How well do first-principles methods describe Rb3Nb2S11 (P21/c)?

Volume
- calculated, HSEsol: 27.29 Å³/atom
- calculated, r2SCAN+rVV10: 27.04 Å³/atom
- expt.: 27.43 Å³/atom (diffraction)